{"formula": "K", "sg": "Im-3m", "case": "(111) surface, 13.6 Å film", "xc": "DFT-PBE", "electronic density of states near the Fermi level (within about 0.2 eV) [states/eV per atom]": 0.928}
{"formula": "PbSO3", "case": "freestanding sheet", "xc": "DFT-PBE", "electron effective mass m* [m₀]": 0.90}
{"formula": "Ga3AlN2As2", "sg": "Cmm2, #35", "xc": "PBE+D3(BJ)", "remark": "doubtful", "electronic density of states near the Fermi level (within about 0.4 eV) [states/eV per atom]": 0.110}
{"formula": "intermetallic BaAl4", "sg": "I4/mmm, #139", "case": "(100)-oriented surface, thickness t = 18.1 Å", "xc": "DFT-PBEsol", "work function Φ [eV]": 3.49}
{"formula": "SnSiGe2", "sg": "P3m1, #156", "case": "(11-20)-oriented surface, 4.1 Å thick hydrogen-passivated film", "xc": "WC", "ionization energy [eV]": 5.34}
{"formula": "HfGeO4", "sg": "C2/c", "case": "V substituting for Hf, 1 in 4", "xc": "B3LYP", "remark": "doubtful", "calculated largest energy gap near the Fermi level [eV]": 3.108, "cell spin magnetic moment [Bohr magnetons]": 1}
{"formula": "Cd2SSe", "sg": "R3m, #160", "case": "(11-20)-oriented surface, thickness t = 8.4 Å", "xc": "HSE06@PBE", "ionization energy [eV]": 6.42}
{"formula": "rock-salt MgO", "case": "(001)-oriented surface, thickness t = 6.3 Å", "xc": "PBE+D2", "ionization energy [eV]": 5.23, "lab value": "MgO (Fm-3m): ionisation energy = 6.7 eV (MIES)"}
{"formula": "Si4GeSn3", "sg": "R3m, #160", "case": "Al replacing Si (Al_Si) (site 3 of 4), doped with 6.25% aluminum", "xc": "DFT (LDA)", "electronic density of states near the Fermi level (within about 0.4 eV) [states/eV per atom]": 0.107}
{"formula": "hafnium titanium oxide (HfTiO4)", "sg": "I41/a, #88", "xc": "DFT-PBEsol", "formation enthalpy [eV/atom]": -3.32, "lab value": "HfTiO4 (orthorhombic alpha-PbO2 type, disordered, Pbcn): formation enthalpy = -2034 kJ/mol (powder, 298 K, oxide-melt solution calorimetry with tabulated oxide enthalpies)"}
{"formula": "sinoite (Si2N2O)", "case": "(110)-oriented surface, thickness t = 14.0 Å", "xc": "DFT (LDA)", "E_surf [J/m²]": 2.11}
{"formula": "ZrO2", "sg": "Pca21", "case": "(100) surface, 8.0 Å film", "xc": "DFT-r2SCAN", "remark": "doubtful: it includes the strain energy of another functional's geometry", "E_surf [J/m²]": 1.43, "lab value": "ZrO2 (amorphous): mean surface energy = 0.5 J/m² (surface in air, drop solution calorimetry)"}
{"formula": "Al3As2Bi", "sg": "I-4m2, #119", "case": "(100)-oriented surface, thickness t = 4.2 Å", "xc": "DFT-PBE", "EA [eV]": 3.55}
{"formula": "sodium iron arsenide (NaFeAs)", "case": "(100)-oriented film, thickness t ≈ 8 Å (ordered-cell indices), Ga substitution at the outermost As sites", "xc": "DFT-r2SCAN", "work function Φ [eV]": 3.27}
{"formula": "In3AsSb2", "sg": "Cm, #8", "case": "neutral As antisite on the Sb site (As_Sb), +2.25% biaxial strain in the (001) plane, 30-atom supercell", "xc": "DFT-PBEsol", "mean outward NN displacement Δr around the defect [Å]": -0.137, "maximum displacement of a host atom from its unrelaxed position [Å]": 0.146}
{"formula": "Ti2SiGe", "sg": "P2/m, #10", "case": "neutral Si antisite on the Ti site (Si_Ti), +1.5% biaxial epitaxial strain on (001) (ordered-phase indexing), 24-atom simulation cell", "xc": "DFT (LDA)", "electronic density of states near the Fermi level (within about 0.4 eV) [states/eV per atom]": 0.610}
{"formula": "potassium phosphide (K3P)", "sg": "P63/mmc, #194", "case": "(0001)-oriented surface, thickness t = 10.1 Å", "xc": "DFT-PBE", "calculated minimum direct energy gap [eV]": 0.357}
{"formula": "Mo2S2TeSe", "sg": "P3m1, #156", "case": "neutral S monovacancy (V_S) (site 4 of 4), 36 atoms per supercell, pure elements as reference", "xc": "rev-vdW-DF2", "formation energy [eV]": 3.50}
{"formula": "tin silicide (SnSi3)", "sg": "Fmm2, #42", "xc": "DFT-PBEsol", "shear modulus (VRH average) [GPa]": 35.34, "Young's modulus (Voigt–Reuss–Hill average) [GPa]": 90.61, "ν_VRH": 0.282, "Vickers hardness (empirical model) [GPa]": 5.336, "polycrystalline P-wave velocity [km s⁻¹]": 5.820, "vt (polycrystal) [km s⁻¹]": 3.207}
{"formula": "ScAl3N4", "sg": "Pm-3m", "xc": "revPBE", "remark": "doubtful: it includes the strain energy of another functional's geometry", "mixing energy relative to ScN and AlN in the Fm-3m structure [meV atom⁻¹]": 158.5}
{"formula": "titanium vanadium cobalt silicide (TiVCo2Si2)", "sg": "Pmn21, #31", "xc": "DFT-PBE", "a-axis lattice constant [Å]": 3.621, "unit-cell edge length b [Å]": 6.035, "lattice constant c [Å]": 6.876, "D_calc [g cm⁻³]": 6.032, "average nearest-neighbor distance ⟨dNN⟩ [Å]": 2.359, "Ti–neighbour distance averaged over the 11 closest atoms [Å]": 2.685}
{"formula": "Si3GeSn2", "sg": "P3m1, #156", "xc": "DFT (LDA)", "remark": "doubtful: it includes the strain energy of another functional's geometry", "formation enthalpy [eV/atom]": 0.11}
{"formula": "Ca4Te3Se", "sg": "Pm-3m, #221", "xc": "DFT-HSE06", "calculated largest energy gap near the Fermi level [eV]": 2.380, "calculated gap between the highest occupied and lowest unoccupied levels [eV]": 2.380}
{"formula": "NiH", "sg": "Fm-3m", "xc": "RPBE", "electronic density of states near the Fermi level (within about 0.4 eV) [states/eV per atom]": 0.554}